With PET-OMAD-S (machine-learned potential), we obtain for AlScLa2O6 in P4/mmm a volume of 12.2 Å3/atom.

With DFT-PBEsol, we obtain for GeSi7 in C2/m (biaxial ε∥ = -1.5%, (010) plane) a volume of 20.0 Å3/atom.

Calculations on GaAl2Sb3 in P3m1 with DFT-PBE yield a volume of 30.2 Å3/atom.

Calculations on InHgAu2 in P-6m2 (under 0.5 GPa) with DFT (LDA) yield a volume of 21.4 Å3/atom.

Calculations on TaLi2SbO6 in R-3 with CHGNet 0.3.0 (machine-learned potential) yield a volume of 10.9 Å3/atom.

Calculations on Nb2WC3 in P-3m1 (biaxial ε∥ = +1%, (0001) plane) with PET-OMAD-S (machine-learned potential) yield a volume of 10.9 Å3/atom.

With DFT (LDA), we obtain for Ga2PSb in Cm a volume of 19.0 Å3/atom.

Calculations on Mo2N in R-3m with DFT-PBE yield a volume of 12.1 Å3/atom. Experiment gives Mo2N (I41/amd) a volume of 11.76 Å³/atom (diffraction).

Calculations on SrCaHf2O6 in Fm-3m with DFT-PBE yield a volume of 14.0 Å3/atom.

Calculations on Zn2VSc in P4/mmm (ferromagnetic (100) sheets with alternating magnetization) with DFT-PBEsol yield a volume of 15.4 Å3/atom.

With GFN1-xTB (tight binding), we obtain for In4AsN3 in P-43m (+0.75% uniaxial strain parallel to [111]) a volume of 19.4 Å3/atom.

With PBE+U, we obtain for CoMg2Si2O7 in P-421m a volume of 12.1 Å3/atom.

Calculations on Nb3SnPb2O9 in P4/mmm with DFT-PBEsol yield a volume of 13.1 Å3/atom.

Calculations on CuNiCo in C2 (biaxial ε∥ = -3%, (010) plane) with EAM (force field) yield a volume of 10.9 Å3/atom.

Calculations on Ti2SSe2Te in P3m1 (-3% biaxial strain in the (0001) plane) with rev-vdW-DF2 yield a volume of 21.6 Å3/atom.

With PET-OMAD-S+D3(BJ) (machine-learned potential), we obtain for Al5InSb6 in P3m1 a volume of 29.0 Å3/atom.